[DFT-PBE] NaCl in P6_3/mmc: calculated E_g = 4.40 eV; vs expt.: NaCl (phase not stated): band gap 8.77 eV (single crystal, 10 K, at zone centre, hydrogenic extrapolation of exciton lines, exciton series limit)
[GW (G₀W₀@PBE)] O1-NiO2 in P-3m1, (0001) biaxial strain, ε = +1%: calculated E_g = 1.43 eV
[DFT (LDA)] Si4GeC3 in P-43m, -3% biaxial strain in the (110) plane, other dimensions held: calculated E_g = 0.00 eV
[GFN1-xTB (tight binding)] WMoS4 in Pm, -1% biaxial strain in the (001) plane: calculated E_g = 1.58 eV; vs expt.: unstrained WMoS4 (alloy, P63/mmc): band gap 1.4 eV (photoluminescence at ambient conditions)
[HSE06@PBE] In2GaAlO6 in Cm, +6.75% shear strain between [100] and [010]: calculated E_g = 2.98 eV
[r2SCAN+D3(BJ)] SnMgO2 in P4mm, pressurized to 4 GPa: calculated E_g = 1.14 eV
[GW (G₀W₀@PBE)] HfO2 in I4_1/amd, using the TiO2 cell parameters: calculated E_g = 6.37 eV; vs expt.: HfO2 (phase not stated): band gap 6.0 eV (gate oxide)
[rSCAN] rock-salt TlBr in Fm-3m: calculated E_g = 2.39 eV; vs expt.: TlBr (CsCl type, Pm-3m): band gap 2.68 eV (indirect)
[vdW-DF-cx] NbTiSr2O6 in P4/mmm, (001) biaxial strain, ε = -1%: calculated E_g = 0.00 eV
[DFT-PBE] NbScLa2O7 in Ama2, using the La2YNbO7 cell parameters: calculated E_g = 3.18 eV
[HSE06@PBE] HfGeSi2O8 in Imm2: calculated E_g = 4.57 eV
[DFT (LDA)] InGaBi2 in R3m, on the lattice of InGaSb2: calculated E_g = 0.00 eV
[GW (G₀W₀@PBE)] CrSe2 in P63/mmc: calculated E_g = 0.88 eV; vs expt.: CrSe2 (1H (trigonal prismatic) monolayer, P63/mmc): band gap 0.75 eV (monolayer, film, nanostructure, scanning tunneling spectroscopy)
[DFT-PBE] TiZrSn2O6 in Amm2: calculated E_g = 1.53 eV
[HSE06@PBE] Ba2PCl in R-3m, (10-10) in-plane biaxial strain of +3%, no out-of-plane cell relaxation: calculated E_g = 1.95 eV
[mBJ] cubic SrTiO3 in Pm-3m, started as Pmmm: calculated E_g = 2.84 eV; vs expt.: band gap 3.2 eV (bulk)
[DFT-PBE] θ-Al2O3 in C2/m, +1% uniaxial strain along [010]: calculated E_g = 4.41 eV; vs expt.: unstrained Al2O3 (θ, C2/m): band gap 7.4 eV
[HSE03] AlIn2ScN4 in P-42m, using the ScGa2AlN4 cell parameters: calculated E_g = 2.81 eV
[DFT (LDA)] InHf2C MAX phase, under uniaxial strain of -1.2% in the [1-100] direction: calculated E_g = 0.00 eV; vs expt.: unstrained InHf2C (211 MAX phase, P63/mmc): band gap 0 eV (a metal, no gap)
[DFT-PBE] ScSi2TaO8 in I-4m2, under uniaxial strain of +2% in the [001] direction: calculated E_g = 3.50 eV
[DFT (LDA)] Hf3CN2 in P-3m1, uniaxially strained by +2% along [0001], zero transverse strain: calculated E_g = 0.00 eV
[HSE06@PBE] SnRbCsBr3I3 in C2: calculated E_g = 1.38 eV
[DFT-PBEsol] CuAu in P4/mmm, using the NiCu cell parameters: calculated E_g = 0.00 eV
[DFT-PBE] CuPb2Tl2O6 in I4/mmm, pressurized to 2.5 GPa: calculated E_g = 0.00 eV
[PBE+D3(BJ)] GaInSSe in P3m1, (0001) biaxial strain, ε = -2.4%: calculated E_g = 1.06 eV
[WC] CdSnO2 in P4/nmm, at 2 GPa: calculated E_g = 0.98 eV
[GW (G₀W₀@PBE)] 2H delafossite AlCuO2, (0001) biaxial strain, ε = -2.4%: calculated E_g = 2.98 eV
[HSE06@PBE] Cs2CdHgCl6 in Fm-3m: calculated E_g = 1.68 eV
[DFT-PBE] Ta2O5 in Cmmm: calculated E_g = 2.27 eV; vs expt.: Ta2O5 (phase not stated): band gap 4.2 eV (300 K)
[DFT (LDA)] GeSb2STe3 in Imm2: calculated E_g = 0.00 eV
[PBE+D3(BJ)] LiAsNF in R3m: calculated E_g = 1.46 eV
[DFT-PBEsol] ZrCdAu6Se6 in R3, (0001) biaxial strain, ε = +0.75%: calculated E_g = 0.45 eV